[DFT-HSE06] Sr₂InO₄ in No. 139: lowest optical phonon frequency at Γ (imaginary shown as negative) = 48.03 cm⁻¹
[r2SCAN+rVV10] H₂Sn₂SOI₂ in No. 8: average distance from the Sn site to its first coordination shell = 2.569 angstrom
[CHGNet 0.3.0 (machine-learned potential)] MoGe₂ in No. 70: average volume per atom = 15.4 Å3/atom; vs experiment: MoGe2 (Pnma): volume 15.65 Å³/atom (diffraction)
[vdW-DF2] LaCu2Al in R-3m: K0 = 68 GPa
[DFT-PBEsol] FrLi₃S₂ in No. 164: K0 = 8 GPa
[DFT-PBEsol] 4H-Ag in P63/mmc, +1.2% uniaxial strain along [11-20] (remark: without LO-TO splitting): ω_max(Γ) = 180 cm⁻¹
[DFT-r2SCAN] Sc₂RuIr in No. 123, on the lattice of Sc2RuNi: mean magnitude of the group velocity on the Fermi surface = 7.428 10⁵ m/s
[PBEsol on HSE06 bands+SOC] ZnO, +4.5% shear strain between [0001] and [1-100]: isotropically averaged electron mobility μe at 300 K = 336.4 cm2/V·s; vs experiment: unstrained ZnO (zincite, P63mc): electron mobility 200 cm²/(V s) (lattice mobility)
[B1WC] ZrSn₂S₄Se₂ in No. 156, at 2 GPa: computed band-gap energy = 1.30 eV
[DFT-HSE06] Pb₂Sn₂S₃Se in No. 160: E_f = -0.46 eV atom⁻¹
[DFT-PBEsol] ReOs₇ in No. 187: K0 = 440 GPa
[DFT-r2SCAN] Ti₂Mo₂Ru in No. 139: phonon resistivity ρph perpendicular to c at T = 300 K = 5.355 uOhm cm, phonon resistivity ρph parallel to c at T = 300 K = 18.80 uOhm cm, electron-phonon coupling constant λ = 0.197, electron mean free path (EMFP) at 300 K = 16.32 nm
[DFT-PBEsol] Sc3Y2N5 in I4/mmm: computed band-gap energy = 0.00 eV
[DFT-r2SCAN] BaSrHf₃S₈ in No. 8 (remark: without LO-TO splitting): ω_max(Γ) = 358 cm⁻¹
[evGW0@r2SCAN] Li₃BrI₂ in No. 44: computed band-gap energy = 6.86 eV
[DFT-PBEsol] KLiSnS₂ in No. 12: static dielectric constant κ = 10.6
[PET-OMat-S+D3(BJ) (machine-learned potential)] ScAgSe₂ in No. 12: elastic-constant Debye temperature TD = 209.9 K
[DFT-HSE06] Mn₂FeHf₃Sb₆ in No. 162: total magnetic moment per atom = 1.06 μB/atom
[rMS-RPBEl] CuAg₃ in No. 221: average volume per atom = 15.9 Å3/atom
[r2SCAN+SOC] VZn₂Al in No. 123: average volume per atom = 13.7 Å3/atom
[HSEsol] RhAs₂ in No. 14: computed band-gap energy = 0.72 eV; vs experiment: optical gap 1.15 eV (300 K, direct)
[DFT-r2SCAN] α-GeTe in No. 160, -1.6% biaxial strain in the (10-10) plane (remark: without LO-TO splitting): ω_max(Γ) = 153 cm⁻¹; vs experiment: unstrained GeTe (R3m): highest zone-centre phonon 123 cm⁻¹ (Raman)
[PET-MAD-S 1.6 (machine-learned potential)] Ti6Cd2Cu in Fmmm: average volume per atom = 17.1 Å3/atom
[r2SCAN+rVV10] VW₂ in No. 12: average DOS within approximately ±0.2 eV of the Fermi level = 0.498 states/eV per atom